We ran PBEsol on the (010) facet of GeO4Si (Pc) (slab thickness = 14.1 Å) and found that its ionization energy is 7.96 eV. When the (010) facet of GaIn3Sb4 (Cm) (slab thickness = 6.9 Å) is calculated with r²SCAN, the ionization energy is 4.82 eV. We ran RPBE on the (100) surface of KMgAs (P4/nmm) (11.4 Å film) and found that its ionization energy is 3.23 eV. When the (11-20) facet of Li2NbO6Ta (R-3) (slab thickness = 5.2 Å) is calculated with PBEsol, the ionization energy is 6.91 eV. When the (11-20) facet of Hg3SSeTe (P3m1) (slab thickness = 8.9 Å) is calculated with PBE+D3(BJ), the ionization energy is 5.28 eV. When a sheet of α-SeSn (Pnma) (4-layer slab) is calculated with r²SCAN, the ionization energy is 4.55 eV. Measurements on SeSn (orthorhombic (GeS-type, Pnma)) find an ionisation energy of 4.92 eV ((100) face, XPS secondary cut-off). When the (100) facet of ferroelectric orthorhombic HfO2 (slab thickness = 10.4 Å) is calculated with PBE, the ionization energy is 7.13 eV. When a sheet of ScSbTe3 is calculated with HSE06 (remark: doubtful), the ionization energy is 4.74 eV. When the (110) facet of Pb5SeTe4 (I4/mmm) (slab thickness = 6.4 Å) is calculated with PBE, the ionization energy is 4.08 eV. When the (11-20) surface of Ga2AlPAs2 (P3m1) (4.0 Å film) is calculated with PBEsol+D3, the ionization energy is 5.42 eV. When the (110) facet of zinc blende GaN (F-43m) (slab thickness = 4.8 Å) is calculated with PW91, the ionization energy is 5.62 eV. When GaN (P63mc) is measured, the ionisation energy is 7.5 eV (p-type; sum of electron affinity and band gap). When the (010) facet of M'-type O4TaY (slab thickness = 10.8 Å) is calculated with PBEsol, the ionization energy is 7.62 eV.